formula & space group & case & theory & remark & result & experiment \\
\hline
Al$_3$GeMn & Pmm2 & - & r2SCAN & - & ρ 4.30 g cm⁻³; formation energy with respect to competing phases 30 meV/atom; cohesive energy 3.72 eV per atom; N(E$_F$) 0.33 per eV per atom & - \\
Co2Pd11In3S2 & I4/mmm & double counting: fixed, bands: pbesol, kelvin: 600 & PBEsol+DMFT at 600 K with a fixed double counting & - & share of the density of states projected onto magnetic ions at the poorer gap edge in dynamical mean-field theory (0 if there is no gap or a wide band sets it) 0.00 % & - \\
MgCdZnO3 & Cc & - & r2SCAN & - & enthalpy of formation -1.9 eV per atom & - \\
Al$_{19}$Co$_6$ & C2/m & (010) face, non-spin-polarized & r2SCAN & - & surface formation energy 1.4 J m⁻² & - \\
BaVO3 & Pm-3m & u: 4.2, j: 0.5, bands: r2scan, kelvin: 600 & r2SCAN+DMFT on the frontier bands at 600 K with U = 4.2 eV and J = 0.5 eV, paramagnetic & - & paramagnetic gap from DMFT on the frontier bands 0.0 eV; persistent local magnetic moment along one axis in the paramagnetic state (frontier-band DMFT) 0.4 μ_B & - \\
AgSbSe & P$\bar{1}$ & (001) face & r2SCAN+rVV10 & - & surface formation energy 0.5 J m⁻² & - \\
AlMn$_8$Nb$_4$Sn$_3$ & Pm$\bar{3}$m & - & r2SCAN+rVV10 & - & volume per atom 16 Å³ per atom & - \\
Cu$_5$Zr$_3$ & P$\bar{1}$ & - & r2SCAN & - & enthalpy of formation -0.1 eV per atom & - \\
Mn$_2$Pd & C2/m & - & r2SCAN & the magnetic order is undecided & magnetic moment 0.1 μB/atom & - \\
Cu$_2$O$_6$W & Fddd & - & r2SCAN & - & enthalpy of formation -1.2 eV per atom & - \\
CoGeMn$_2$ & I$\bar{4}$m2 & - & r2SCAN & - & spin-spiral energy gain over the lowest collinear state 10.9 meV per magnetic atom; spin-spiral rotation angle per unit length 250 ° per nm; modulation period of the spiral spin structure 14 Å; angular deviation δθ from collinearity for the nearest twisted spin pair in the magnetic spiral 43 deg & - \\
AlF$_7$Sn & Cmcm & - & r2SCAN & - & average potential for lithium uptake down to 1.5 V 3.13 V; Li storage capacity down to 1.5 V 385 mAh/g; volumetric change when discharged against lithium to a 1.5 V cut-off 35 % & - \\
Mg$_4$Na & Pbcm & - & r2SCAN & - & magnetic moment 0.0 μB/atom & - \\
BaIr2S4 & P21/m & no spin & r2SCAN & - & enthalpy of formation -1.0 eV per atom & - \\
Fe$_{11}$Mo$_3$Ti$_5$ & P$\bar{6}$m2 & - & r2SCAN & - & volume per atom 13 Å³ per atom & - \\
Ba2MgIrO6 & R-3m & - & r2SCAN & - & shear elastic modulus 57 GPa; modulus of elasticity in tension 148 GPa & - \\
K$_2$P & R$\bar{3}$m & - & r2SCAN+rVV10 & - & ρ 1.99 g cm⁻³; formation energy with respect to competing phases 30 meV/atom; cohesive energy 2.22 eV per atom & - \\
Nb$_8$Si & C2/m & - & r2SCAN & - & volume per atom 18 Å³ per atom & - \\
FeO$_2$Rb & P2$_1$ & - & r2SCAN+U & - & maximum on-site magnetic moment 3.71 μ_B; saturation magnetisation μ_0M_s 0.00 T; magnetic energy difference ΔE = E$_{other}$ − E$_{FM}$ (lowest-energy other order) -297 meV per magnetic atom & FeO2Rb (Pbca): ordered moment 3.925 μB (for Fe, neutron powder diffraction) \\
Al$_2$O$_5$Sr$_2$ & P$\bar{1}$ & - & r2SCAN & - & magnetic moment 0.0 μB/atom & - \\
Rh$_3$V$_5$ & P$\bar{4}$m2 & j: 0.9, double counting: fixed, bands: pbesol, kelvin: 600 & PBEsol+DMFT at 600 K with J = 0.9 eV and a fixed double counting, paramagnetic & - & DMFT-calculated electronic gap of the paramagnet 0.0 eV; effective mass enhancement from dynamical mean-field theory 1.52; Sommerfeld constant per formula unit calculated within DMFT 44.7 mJ/(mol K²); DMFT long-time local moment along one axis in the paramagnetic state, maximum over sites 0.55 μ_B; maximum instantaneous local moment along a single axis (DMFT) 2.13 μ_B & - \\
Be$_2$InN$_5$Si$_2$ & P2$_1$ & - & r2SCAN & - & volume per atom 10 Å³ per atom & - \\
CaCl$_2$ & Fm$\bar{3}$m & (111) face & r2SCAN & - & ionization energy 7.7 eV & - \\
orthorhombic Ca2Si & Pnma & - & diffusion Monte Carlo on cohesion (with LDA's fixed nodes) & - & cohesive energy E$_{coh}$ from diffusion quantum Monte Carlo 3.24 eV per atom & - \\